SnSiC<sub>2</sub> (P-4m2), (001) plane strained biaxially by +2.4%
functional: GW (G0W0 from PBE)
computed E<sub>g</sub>^dir: 2.499 eV

TiWO5 (Pmn21)
functional: DFT (r2SCAN)
volume: 13 A^3/atom

rhombohedral LaMnO<sub>3</sub>, opposite spins on successive (0001) layers
functional: DFT (PBE)
density of states within about 0.2 eV of the Fermi energy: 0.240 states/eV per atom
electron spin polarization in an energy window around E<sub>F</sub>: 82.54 %
maximum atom-resolved spin moment: 3.911 μ_B
measured: LaMnO3 (Pnma): ordered moment = 3.7 μB (for Mn)

CsCl-type RuAl
functional: DFT (PBE)
elastic stiffness c44: 125.9 GPa
Poisson's ratio (Voigt–Reuss–Hill average): 0.279
v<sub>L</sub> (polycrystal): 6.654 km/s
v<sub>t</sub> (polycrystal): 3.687 km/s
θ<sub>D</sub>^el: 513.0 K
measured: Poisson's ratio = 0.28 (polycrystal, experimental column of Table 8)

B<sub>4</sub>N<sub>3</sub>P (Pmm2), uniaxially strained by +3.6% along [010], zero transverse strain
functional: DFT (PBEsol)
mean nearest-neighbour (NN) spacing: 1.650 angstrom
shortest N nearest-neighbour distance: 1.591 angstrom
d<sub>max</sub> from N to its first coordination shell: 1.704 angstrom

FeIr<sub>6</sub>Co (P4/mmm)
functional: MACE-MPA-0 (machine-learned potential)
remark: not the ground state
lowest ω<sub>opt</sub>(Γ) (< 0 if imaginary): 93.33 1/cm

GeSn<sub>5</sub> (P3m1), uniaxially strained by -4.5% along [0001], zero transverse strain
functional: DFT (PBEsol)
density of states within about 0.2 eV of the Fermi energy: 0.094 states/eV per atom
strain energy: 19.08 meV per atom
uniaxial stress (+ tensile, − compressive): -4.046 GPa

InAuSb<sub>2</sub> (R3m)
functional: revPBE
density of states within about 0.2 eV of the Fermi energy: 0.659 states/eV per atom
Fermi velocity averaged over the Fermi surface: 5.719 10⁵ m/s

Ge5SiP6, sheet, +4.8% biaxial strain in its plane
functional: DFT (PBE)
remark: doubtful
average electron effective mass: 0.26 m0

Li<sub>2</sub>AgGe (R-3m)
functional: DFT (r2SCAN)
volume: 15 A^3/atom
measured: volume = 15.20 Å³/atom (150 K, diffraction)

SbSI (Pnma)
functional: PBE+D3(BJ)
unit-cell edge length a: 8.433 angstrom
cell length b: 4.056 angstrom
c-axis lattice parameter: 10.10 angstrom
crystallographic density D<sub>x</sub>: 5.395 g/cm³
mean nearest-neighbour (NN) spacing: 2.711 angstrom
shortest Sb nearest-neighbour distance: 2.507 angstrom
measured: a = 8.52, b = 4.1, c = 10.13 Å (diffraction, on the paper's own axes), density = 5.33 g/cm³ (308 K, X-ray)

LaY (P6<sub>3</sub>/mmc), pressurized to 4 GPa
functional: DFT (PBEsol)
volume: 30 A^3/atom

Ta<sub>2</sub>WSi<sub>6</sub> (C222)
functional: DFT (PBE)
density of states within about 0.2 eV of the Fermi energy: 0.292 states/eV per atom

L12 Ni3Ge (Pm-3m)
functional: DFT (PBE)
crystallographic density D<sub>x</sub>: 9.011 g/cm³
mean nearest-neighbour (NN) spacing: 2.531 angstrom
unit-cell edge length a: 3.579 angstrom
average distance from the Ge site to its 12 nearest neighbors: 2.531 angstrom
measured: a = 3.57 Å (ordered Cu3Au type)

InAl7N8 (Cm)
functional: PET-OMAD-S (machine-learned potential)
volume: 11 A^3/atom

CoAl<sub>3</sub> (P4/mmm)
functional: MEAM (force field)
elastic stiffness c44: 51.84 GPa
Poisson's ratio (Voigt–Reuss–Hill average): 0.309

MgZnO2 (P3m1)
functional: DFT (PBE)
ΔE<sub>f</sub>: -2.0 eV atom⁻¹

AlVTe<sub>4</sub> (P-6m2)
functional: PBE+D3(BJ)
volume: 25 A^3/atom

MoSeTe (P63mc), -1% biaxial strain in the (0001) plane
functional: PBE+D2
strain energy: 2.760 meV per atom
average in-plane stress (tensile positive): -1.967 GPa

CdZn<sub>2</sub>Te<sub>3</sub> (C222<sub>1</sub>), (100) plane strained biaxially by +1.5%
functional: revPBE+D3
hole effective mass m<sub>h</sub>* harmonically averaged over directions: 0.202 m0
strain energy: 1.803 meV per atom
average in-plane stress (tensile positive): 0.628 GPa

PI<sub>3</sub> (P6<sub>3</sub>)
functional: SevenNet-l3i5+D3(BJ) (machine-learned potential)
ΔE<sub>f</sub>: -0.4 eV atom⁻¹
measured: formation enthalpy = -10.9 kcal/mol (hexagonal, 298 K)

Cd2Zn2S3Se (P3m1), +0.5% uniaxial strain along [0001]
functional: MACE-MPA-0 (machine-learned potential)
strain energy: 0.159 meV per atom
uniaxial stress (+ tensile, − compressive): 0.420 GPa

YInAlAs₃ (No. 107)
functional: PET-OMAD-S (machine-learned potential)
remark: without LO-TO splitting
highest-frequency Γ mode without LO–TO splitting: 246 1/cm

Ga3B3N4As2 (P-6m2)
functional: DFT-LDA
computed energy gap: 0.0 eV